DFT results

(11-20)-oriented NiAs-type vanadium monophosphide surface [#194], 12.4 Å thick layer; rev-vdW-DF2 (remark: doubtful: it includes the strain energy of another functional's geometry); surface energy: 2.28 J/m2
tetragonal V2N (divanadium nitride) [#141], (110) slab, 5.6 Å thick layer; vdW-DF2; surface energy: 2.48 J/m2
monoclinic CsRbGe2Cl6 [#6]; PET-OMat-S (machine-learned potential); bulk modulus: 6 GPa
(11-20)-oriented trigonal CdSnMoO6 surface [#149], 5.3 Å thick layer; PET-OMat-S (machine-learned potential); surface energy: 0.75 J/m2
tetragonal Mg4Ir10CoNiB4 [#83]; r2SCAN+rVV10; density of states within about 0.4 eV of the Fermi level: 0.419 states/eV per atom; spin polarisation near the Fermi level: -18.97 %; largest spin moment on one atom: 2.241 μB
(001)-oriented monoclinic RbLiF2 surface [#15], 3.9 Å thick layer; PBE (remark: doubtful: it includes the strain energy of another functional's geometry); surface energy: 0.46 J/m2
hexagonal BaFe2Al9 [#191], neutral Al vacancy defect (Vac_Al) (2-fold site), simulation box of 24 atoms; PBEsol; density of states within about 0.4 eV of the Fermi level: 0.605 states/eV per atom; spin polarisation near the Fermi level: -12.23 %; net spin moment of the cell: 1.719 μB; largest spin moment on one atom: 1.125 μB
SnPtS4 [P2/m], sheet, 3 layers; PBE+D3(BJ); computed smallest direct gap: 1.342 eV
(100)-oriented orthorhombic MgCuSe2 surface [#31], 4.0 Å thick layer; LDA; density of states within about 0.2 eV of the Fermi level: 0.641 states/eV per atom
monoclinic Ga2AlInO6 [#8]; PBE; mean electron mass: 0.25 m_e
(001)-oriented bcc elemental iron surface [#229], 17.0 Å thick layer; PBE; surface energy: 2.55 J/m2; vs measured: Fe (Im-3m): mean surface energy 2.1 J/m² (generally measured just below the melting point)
rutile VO2 [P42/mnm], (100) surface, 11.3 Å film; r2SCAN (remark: doubtful: it includes the strain energy of another functional's geometry); surface energy: 0.68 J/m2
AlF3 [Pm-3m], neutral F interstitial, 32-atom cell; PBE; net spin moment of the cell: 1 μB; largest spin moment on one atom: 0.792 μB
rhombohedral Pb4S2SeTe [#160], As-for-Se substitution (As_Se), 1 out of 4; LDA (remark: doubtful: it includes the strain energy of another functional's geometry); substitution energy: 1.54 eV
Fe2TiO5 [Cmcm], (001) surface, 5.1 Å film; PBE (remark: not the ground state); surface energy: 0.56 J/m2
orthorhombic SnO (tin(II) oxide) [#31], two-dimensional structure, 1 layer thick; LDA; computed smallest direct gap: 2.844 eV; vs measured: bulk SnO (P4/nmm): smallest direct gap 2.27 eV
rock-salt RbBr [Fm-3m], (001) surface, 13.6 Å film; PBE; surface energy: 0.09 J/m2
antifluorite Li2S [Fm-3m], (111) surface, 13.2 Å film; HSE03; computed smallest direct gap: 4.200 eV
delafossite PdCoO2 [#166], neutral Co vacancy defect (Vac_Co), simulation box of 28 atoms; PBE (remark: doubtful: the average over energy may be far from the value at the Fermi level itself, and can even change the other way); density of states within about 0.4 eV of the Fermi level: 0.543 states/eV per atom
cubic Si4Ge3C [#215], Ga-for-Si substitution (Ga_Si), 1 out of 16; PBE; lattice constant a: 5.308 Å; mean distance from the doped site to its nearest neighbour: 2.156 Å; change in volume per atom: 0.606 %
(100)-oriented monoclinic Ag2BrI surface [#12], 19.2 Å thick layer; revPBE (remark: doubtful: it includes the strain energy of another functional's geometry); surface energy: 0.03 J/m2
wurtzite MgTe [P63mc], I substituting for Te, under -0.5% of biaxial strain in the (0001) plane, 1 in 18; PBE; lattice constant a: 4.585 Å; lattice constant c: 7.587 Å; mean distance from the doped site to its 4 nearest neighbours: 3.013 Å; change in volume per atom: 0.771 %
tetragonal Pt2Si (diplatinum silicide) [#139], Ir-for-Pt substitution (Ir_Pt), 1 out of 16; PBEsol (remark: doubtful); density of states within about 0.4 eV of the Fermi level: 0.331 states/eV per atom
tetragonal Sc2AlN3 [#139]; PBE; bulk modulus: 203 GPa
trigonal NbReSi [#157]; r2SCAN+SOC; density of states within about 0.4 eV of the Fermi level: 0.541 states/eV per atom
Na2PdC2 [P-3m1], (11-20) surface, 8.9 Å film; HSE06@PBE; computed band gap: 1.64 eV; vs measured: bulk Na2PdC2 (P-3m1): smallest direct gap 2.09 eV (powder, diffuse reflectance)
CdHgSe2 [P3m1], (11-20) surface, 8.7 Å film; PBEsol; ionization energy: 5.61 eV
monoclinic FeC2N2S2 [#12], two-dimensional structure, 1 layer thick; rev-vdW-DF2; density of states within about 0.2 eV of the Fermi level: 0.443 states/eV per atom; spin polarisation near the Fermi level: -87.06 %; largest spin moment on one atom: 3.374 μB
SnGe, (100)-oriented film, roughly 11 Å in thickness, outermost Sn sites occupied by Si; PBEsol; mean distance to the nearest neighbour: 2.653 Å; height between the outermost atoms: 7.739 Å; distance from a replaced site to the nearest atom of the rest of the film: 2.459 Å
LaCoSi, (100) film, about 8 Å thick (on the ordered crystal's own axes), with Ga for the outermost Si; PBEsol; work function: 3.25 eV
Al [Fm-3m], (311) surface, 8.5 Å film; LDA; density of states within about 0.2 eV of the Fermi level: 0.445 states/eV per atom
monoclinic Hf2SSeTe2 [#8], Br-for-S substitution (Br_S) (site 2 of 2), 1 out of 4; LDA (remark: doubtful: it includes the strain energy of another functional's geometry); substitution energy: 0.27 eV